First-principles data

[r²SCAN+rVV10] TmSb (Fm-3m): cell volume per atom = 28.1 Å³/atom; vs measured: volume = 28.14 Å³/atom (diffraction)
[r²SCAN+rVV10] Y₃SeBr₇ (P3m1): cell volume per atom = 33.0 Å³/atom
[r2SCAN meta-GGA] PaU2PuAs4 (P2/m): cell volume per atom = 25.3 Å³/atom
[r2SCAN meta-GGA] Pd₃Pt₄ (Immm): cell volume per atom = 15.1 Å³/atom
[r2SCAN meta-GGA] MoFe₆Al₅ (Immm): cell volume per atom = 12.7 Å³/atom
[r2SCAN meta-GGA] Mg₂Pt₃Ga (R3̄m): cell volume per atom = 16.6 Å³/atom
[r2SCAN meta-GGA] KHf₂(AsO₄)₃ (R3̄c): cell volume per atom = 16.1 Å³/atom
[r2SCAN meta-GGA] Ti₄VIn₃ (P4/mmm): cell volume per atom = 18.1 Å³/atom
[r2SCAN meta-GGA] Mg₃Au₄Al₇ (C2/m): cell volume per atom = 17.8 Å³/atom
[r²SCAN+rVV10] KErTe2 (R-3m): cell volume per atom = 34.2 Å³/atom; vs measured: volume = 34.06 Å³/atom (diffraction)
[r2SCAN meta-GGA] Ce₄Si₂O₇Se₃ (I4₁/amd): cell volume per atom = 17.0 Å³/atom
[r2SCAN meta-GGA] K₃BeH₅ (I4/mcm): cell volume per atom = 15.8 Å³/atom
[r2SCAN meta-GGA] Li₆Ho(BO₃)₃ (P2₁/c): cell volume per atom = 9.8 Å³/atom; vs measured: volume = 9.96 Å³/atom (diffraction)
[r²SCAN+rVV10] C₇H₃Cl₂NO₄ (P1̄): cell volume per atom = 12.3 Å³/atom; vs measured: volume = 13.21 Å³/atom (295 K, diffraction)
[r2SCAN meta-GGA] PdAu2Sn4 (R-3m): cell volume per atom = 23.0 Å³/atom
[r²SCAN+U] DyMnO₃ (P6₃cm): cell volume per atom = 12.4 Å³/atom; vs measured: volume = 12.64 Å³/atom (diffraction)
[r2SCAN meta-GGA] Sc₄SbSe₂S (P2/m): cell volume per atom = 21.0 Å³/atom
[r2SCAN meta-GGA] Ba4CaZn (P4/mmm): cell volume per atom = 51.0 Å³/atom
[r2SCAN meta-GGA] CaLaMgAg (P4mm): cell volume per atom = 28.8 Å³/atom
[r2SCAN meta-GGA] ScMgPt6 (P4/mmm): cell volume per atom = 15.4 Å³/atom
[r²SCAN+rVV10] C₃₄H₄₂Si₄ (P1̄): cell volume per atom = 10.3 Å³/atom
[r2SCAN meta-GGA] U₂RhIn₈ (P4/mmm): cell volume per atom = 23.8 Å³/atom
[r2SCAN meta-GGA] K₂Os₃VO₁₂ (Cm): cell volume per atom = 14.2 Å³/atom
[r2SCAN meta-GGA] SrPt₅Sb₂ (Immm): cell volume per atom = 20.1 Å³/atom